PBEsol gives Sr3Hf2TaO9 (space group P-3m1) a density of states N(E) averaged over approximately E_F ± 0.4 eV of 0.175 states/eV per atom.
r2SCAN predicts that LiAu3 (space group I4/mmm) has a V/N of 16.4 Å^3/atom. Measurements on LiAu3 (Pm-3m) find a volume of 15.68 Å³/atom (diffraction).
r2SCAN gives GeTaCSn (space group Pmm2) a formation energy from the elements of 0.54 eV/atom.
PBE predicts that TaWN (space group P3m1) (cell parameters taken from TaWC) has a mean nearest-neighbour distance of 2.163 Å and an average distance from the N site to its 6 nearest neighbors of 2.170 Å.
PBEsol gives a 2D form of SnNb2Se6 (cell parameters taken from SnNb2S6) a work function of 4.93 eV.
PBE+U gives ZrNF (space group F-43m) a computed direct gap E_g,dir of 3.670 eV.
EAM (force field) gives Fe5Co2 (space group Fmmm) (+2.4% (001) biaxial strain) an energy relative to the unstrained structure of 13.04 meV atom⁻¹ and a mean biaxial stress (tension positive) of 7.145 GPa.
PBEsol gives Ta2NbVC3 (space group R3m) (at a pressure of 5 GPa) a unit-cell parameter a of 3.062 Å, a c-axis length of 29.43 Å, a volumetric mass density of 11.29 g/cm³, a mean nearest-neighbour distance of 2.131 Å, a shortest bond length from V to its first coordination sphere of 2.017 Å and a distance from vanadium to the furthest atom in its first coordination sphere of 2.017 Å.
MACE-MPA-0 (machine-learned potential) gives YAuAl (space group F-43m) a bulk modulus B of 64 GPa.
PBE predicts that NaMnAs (space group P4/nmm) (-1.2% biaxial strain in the (110) plane) (remark: doubtful: the gap is so narrow that the bands may be inverted) has a m_h* (harmonic average over directions) of 0.389 m₀.
PBEsol predicts that Ga-II (space group I-43d) (under uniaxial strain of +1.6% in the [111] direction) has a density of states N(E) averaged over approximately E_F ± 0.2 eV of 0.403 states/eV per atom, an energy relative to the unstrained structure of 0.489 meV atom⁻¹ and a σ_uniaxial (tensile > 0) of 0.703 GPa.
r2SCAN predicts that CaZnO2 (space group P3m1) has a mean electronic dielectric constant ε_∞ of 3.757 and a directionally averaged long-wavelength refractive index of 1.938.
LDA predicts that M'-type YTaO4 (+1% (010) biaxial strain) has a m_h* (harmonic average over directions) of 1.931 m₀.
RPBE+D3 predicts that PbSnP2 (space group P3m1) has a formation energy from the elements of 0.03 eV/atom.
rev-vdW-DF2 predicts that SnGeSb2Te5 (space group R3m) has a V/N of 31.9 Å^3/atom.
r2SCAN gives Li3PbGaTe4 (space group P-43m) a V/N of 31.1 Å^3/atom.